Compound, Symmetry, Theory, Bulk modulus [GPa], measured
Mg3Ge2O5(OH)4, "P31m, no. 157", r²SCAN+rVV10, 62, -
FeGeSi30, P1, r2SCAN, 96, -
CsY3Te4, "R-3m, no. 166", PBEsol, 43, -
Mg4Zn3O7, "P6_3, no. 173", r2SCAN, 135, -
Cr2AlC MAX phase, -, r2SCAN, 167, bulk modulus 166 GPa (anvil cell compression)
Hf2BBi2, "P-3m1, no. 164", r2SCAN, 43, -
Ni4MnRe2As4TeO26, P-1, r²SCAN+U+rVV10, 99, -
Tc33Ni9Pd22, P-6m2, r2SCAN, 254, -
TiTa6MoP8, "Cmm2, no. 35", PBEsol, 213, -
Pt3InSn5, "C2/m, no. 12", r2SCAN, 108, -
NiIr3, "P6_3/mmc, no. 194", r2SCAN, 324, -
Mg5Al2Te4Se4, I-4m2, r²SCAN+rVV10, 35, -
Sc2ZnS, "Cmcm, no. 63", r2SCAN, 92, -
Ac3TaO7, "Cmcm, no. 63", r²SCAN+rVV10, 141, -
PdAl2, Fm-3m, r2SCAN, 122, -
CsGaTe2, "C2/c, no. 15", r2SCAN, 19, -
Zr11O6, "P31m, no. 157", r2SCAN, 161, -
GdSnI8O23F, "P1, no. 1", r2SCAN, 31, -
CaAuSb, "P6_3mc, no. 186", r2SCAN, 50, -
Ti7MoN8, "Cmmm, no. 65", r2SCAN, 303, -
Na2Ge2Se5, "Pna2_1, no. 33", r²SCAN+rVV10, 22, -
ScHf4O9(OH), "Pca2_1, no. 29", r2SCAN, 190, -
Mg4W3Mo2N10H2, "P6_3/mmc, no. 194", r²SCAN+rVV10, 181, -
Sr3CuO2(O2)2, "P2_1/c, no. 14", r²SCAN+U, 88, -
Ni3Ga2Si3, R-3m, r2SCAN, 162, -
pyrite-type SnN2, -, r2SCAN, 211, bulk modulus 219 GPa
Ca2WTeO8, "P2/c, no. 13", r2SCAN, 97, -
RhZr4Te8, "P-3m1, no. 164", r2SCAN, 49, -
Zr3Te4, P63/m, r²SCAN+rVV10, 50, -
Hf2V2O9, "Cmce, no. 64", r2SCAN, 138, -
Sr3SiO5, "P6_3mc, no. 186", r2SCAN, 90, -
Zr3PbB5, "P-6m2, no. 187", r2SCAN, 123, -